| crystal | symmetry | case | theory | aggregate shear modulus [GPa] | isotropic modulus of elasticity E [GPa] | isotropic Poisson's ratio | C11 [GPa] | C12 [GPa] | C13 [GPa] | experimental value |
|---|---|---|---|---|---|---|---|---|---|---|
| antifluorite Be₂C | - | - | optB88-vdW | 232 | 505 | 0.0872 | 580 | 15.8 | 15.8 | Young's modulus 314.4 GPa (CaF2 type), Poisson's ratio 0.1 (ceramic, 298 K, hot pressed, 92% dense, 90-96% pure) |
| CaB₆ | Pm-3m | - | revPBE | 83.0 | 209 | 0.258 | 419 | 6.3 | 6.3 | Young's modulus 452 GPa (CaB6 type) |
| chalcopyrite-type ZnSiP₂ | - | - | LAK | 62.4 | 153 | 0.225 | 152 | 59.7 | 65.1 | - |
| orthorhombic LaGaO₃ | Pnma | - | vdW-DF-cx | 82.0 | 212 | 0.293 | 261 | 104 | 114 | - |
| ErPdSb | F-43m | - | SCAN | 55.6 | 142 | 0.278 | 175 | 72.8 | 72.8 | Young's modulus 123 GPa (half-Heusler, polycrystal, spark plasma sintered, PEM) |
| baryte (BaSO₄) | - | - | r2SCAN+D4 | 21.7 | 58.3 | 0.341 | 101 | 55.1 | 35.6 | shear modulus 23.2 GPa (barite, single crystal, 298 K, isotropic average), Young's modulus 57.8 GPa (barite, polycrystal, natural massive barite), Poisson's ratio 0.32 (barite, isotropic polycrystal average) |
| NaAl₁₁O₁₇ | P6₃/mmc | - | vdW-DF-cx | 70.2 | 183 | 0.304 | 324 | 126 | 67.2 | Young's modulus 210 GPa (β-Al2O3), Poisson's ratio 0.25 (beta alumina, ceramic, nominal composition), C11 338 GPa (beta alumina, single crystal, inelastic neutron scattering), C12 136 GPa (beta alumina, single crystal, optical interferometry) |
| kosmochlor (NaCrSi₂O₆) | - | - | revPBE | 68.9 | 171 | 0.244 | 193 | 77.9 | 49.5 | - |
| rock-salt KBr | Fm-3m | - | r2SCAN+D4 | 8.93 | 22.7 | 0.272 | 41.0 | 4.4 | 4.4 | shear modulus 7.2 GPa (rocksalt), Young's modulus 26.9 GPa (cubic, single crystal), Poisson's ratio 0.272 (rock salt, 293 K, Hill average of single-crystal constants, resonance), C11 34.68 GPa (cubic, single crystal, 298 K), C12 5.6 GPa (single crystal, 298 K, adiabatic) |
| rock salt MgS | Fm-3m | - | HSE06+D3 | 63.8 | 154 | 0.207 | 178 | 42.4 | 42.4 | - |
| fluorite CdF₂ | Fm-3m | - | revTPSS | 32.0 | 86.9 | 0.358 | 175 | 65.8 | 65.8 | shear modulus 33.01 GPa (fluorite, 295 K, Hill average of single-crystal constants, ultrasonic pulse), Poisson's ratio 0.358 (fluorite, 295 K, Hill average of single-crystal constants, ultrasonic pulse), C11 182.7 GPa, C12 66.2 GPa (fluorite, single crystal, 295 K) |
| NdScO₃ | Pnma | - | r2SCAN+D4 | 89.6 | 230 | 0.283 | 291 | 117 | 133 | - |
| Ti₃SiC₂ MAX phase | - | - | r2SCAN0 | 165 | 394 | 0.191 | 423 | 107 | 108 | shear modulus 139 GPa, Young's modulus 325 GPa, Poisson's ratio 0.2 (298 K) |
| orthorhombic SnSe | Pnma | - | HSEsol | 22.6 | 55.7 | 0.234 | 70.6 | 15.5 | 17.8 | shear modulus 9.7 GPa (ultrasonic pulse echo), Young's modulus 39 GPa (α), Poisson's ratio 0.22 (α) |
| Bi4Si3O12 | I-43d | - | r2SCAN+rVV10 | 57.9 | 137 | 0.187 | 157 | 31.5 | 31.5 | - |
| rock-salt SmTe | Fm-3m | 4f electrons in the valence | LDA+U | 26.9 | 66.0 | 0.227 | 110 | 5.3 | 5.3 | - |
| cubic Laves phase GdAl₂ | - | - | PBE+D3 | 67.9 | 160 | 0.176 | 178 | 34.4 | 34.4 | C11 169.3 GPa (4 K, measured elastic constants), C12 34.92 GPa (4 K, measured elastic constants) |
| IrAs₃ | Im-3 | - | r2SCAN+rVV10 | 98.3 | 241 | 0.228 | 291 | 76.1 | 76.1 | - |
| Cr₂AlC MAX phase | - | - | rev-vdW-DF2 | 135 | 324 | 0.202 | 355 | 71.4 | 105 | shear modulus 116 GPa (211 MAX phase), Young's modulus 288 GPa (211 MAX phase), Poisson's ratio 0.2 |
| fcc PdH | - | - | DFT (PBEsol) | 46.4 | 129 | 0.394 | 241 | 185 | 185 | - |
| Ca3Fe2Si3O12 | Ia-3d | - | DFT (r2SCAN) | 86.9 | 220 | 0.263 | 282 | 90.8 | 90.8 | shear modulus 90 GPa (andradite garnet), C11 289 GPa (andradite, garnet, single crystal, 298 K, 96 mol% andradite), C12 92 GPa (andradite, garnet, single crystal, 298 K, 96 mol% andradite) |
| monoclinic Ga₂O₃ | - | - | optB86b-vdW | 70.6 | 185 | 0.311 | 215 | 112 | 125 | shear modulus 88 GPa (β, single crystal), Young's modulus 209.3 GPa (single crystal, resonant ultrasound spectroscopy), Poisson's ratio 0.295 (β, single crystal) |
| Ti4Ni2O | Fd-3m | - | HSEsol | 115 | 288 | 0.258 | 343 | 126 | 126 | Ti4Ni2O (phase not stated): Young's modulus 261.9 GPa (reaction phase in brazed joint, nanoindentation) |
| CuAu-type NbIr | - | - | OFR2 | 110 | 292 | 0.326 | 459 | 153 | 206 | Young's modulus 268 GPa (L1_0) |
| AlO(OH) | Pmn2₁ | - | r2SCAN0 | 153 | 359 | 0.169 | 462 | 77.0 | 111 | shear modulus 145.2 GPa (single crystal, Brillouin scattering) |
| 2H-MoSe₂ | P6₃/mmc | - | r2SCAN+D3 | 36.0 | 87.6 | 0.217 | 186 | 45.7 | 11.4 | C11 191 GPa (single crystal, micro-Brillouin light scattering), C12 49 GPa (single crystal, micro-Brillouin light scattering) |
| KTP-type RbTiO(PO₄) | - | - | DFT (LDA) | 57.6 | 143 | 0.243 | 177 | 43.8 | 49.9 | - |
| tetragonal zircon BiVO₄ | - | - | DFT (PBE) | 35.4 | 95.7 | 0.352 | 173 | 39.6 | 81.9 | - |
| NaI | Fm-3m | - | r2SCAN+D4 | 10.5 | 26.4 | 0.254 | 37.8 | 8.0 | 8.0 | shear modulus 8.5 GPa (cubic, polycrystal, 293 K), Young's modulus 22 GPa, Poisson's ratio 0.28 (single crystal, 300 K, isotropic average of handbook single-crystal elastic constants), C11 30.3 GPa (295 K), C12 8.8 GPa (NaCl structure, single crystal, 298 K, adiabatic, ultrasonic) |
| skutterudite RhSb₃ | - | - | HSEsol | 66.5 | 166 | 0.250 | 220 | 56.7 | 56.7 | - |
| scheelite-type LiGdF₄ | - | - | DFT (PBEsol) | 30.4 | 81.1 | 0.332 | 113 | 53.9 | 62.1 | - |
| rock salt PbTe | - | - | BEEF-vdW | 22.5 | 55.8 | 0.242 | 96.9 | 5.6 | 5.6 | shear modulus 22 GPa (cubic, polycrystal, 293 K, isotropic average from single-crystal data), Young's modulus 56.9 GPa, Poisson's ratio 0.256 (isotropic average of measured elastic constants), C11 107.95 GPa (single crystal, 303.2 K), C12 7.7 GPa (altaite, 298 K) |